{"formula": "tetragonal Zr5AgIn4", "sg": "P4/mmm, No. 123", "xc": "DFT-PBEsol", "compression modulus [GPa]": 107}
{"formula": "orthorhombic Cr3CN", "sg": "Cmcm, No. 63", "xc": "DFT-PBEsol", "compression modulus [GPa]": 349}
{"formula": "monoclinic Pb4ZnSn3Se4Te4", "sg": "C2/m, No. 12", "xc": "MACE-MPA-0 (machine-learned potential)", "compression modulus [GPa]": 35}
{"formula": "rhombohedral barium titanium oxide", "measured": "bulk modulus = 124 GPa (rhombohedral perovskite, 175 K, high-pressure neutron powder diffraction)", "xc": "N12", "compression modulus [GPa]": 110}
{"formula": "orthorhombic Li5Y3", "sg": "Amm2, No. 38", "xc": "DFT-HSE06", "remark": "doubtful", "compression modulus [GPa]": 24}
{"formula": "orthorhombic Ti2TaCo3", "sg": "Imma, No. 74", "xc": "DFT-PBEsol", "compression modulus [GPa]": 213}
{"formula": "AuCu2Sn4", "sg": "R-3m", "xc": "DFT-PBEsol", "compression modulus [GPa]": 84}
{"formula": "Pd3Ni", "sg": "I4/mmm", "xc": "DFT-PBEsol", "compression modulus [GPa]": 205}
{"formula": "Sc8Te9Se3", "sg": "Pm", "xc": "PET-MAD-S 1.6 (machine-learned potential)", "compression modulus [GPa]": 41}
{"formula": "orthorhombic MgYPd", "sg": "Pnma, No. 62", "xc": "PET-MAD-S 1.6 (machine-learned potential)", "compression modulus [GPa]": 64}
{"formula": "orthorhombic Ni2Pt2Al5Si3", "sg": "Fmm2, No. 42", "xc": "MACE-MPA-0 (machine-learned potential)", "compression modulus [GPa]": 136}
{"formula": "monoclinic Fe2Zr3Si4", "sg": "C2/m, No. 12", "xc": "SevenNet-0 (machine-learned potential)", "compression modulus [GPa]": 156}
{"formula": "monoclinic ordered Ba0.5Sr0.5Ca2P2", "sg": "C2/m, No. 12", "xc": "PET-MAD-S 1.6 (machine-learned potential)", "compression modulus [GPa]": 40}
{"formula": "monoclinic Cu3Al2InSe6", "sg": "C2, No. 5", "xc": "PET-MAD-S 1.6+D3(BJ) (machine-learned potential)", "compression modulus [GPa]": 30}
{"formula": "monoclinic ordered In0.6Al0.4P", "sg": "C2/m, No. 12", "xc": "DFT-PBEsol", "compression modulus [GPa]": 92}
{"formula": "orthorhombic aluminium selenide (Al2Se3)", "sg": "Cmc21, No. 36", "xc": "rVV10", "compression modulus [GPa]": 38}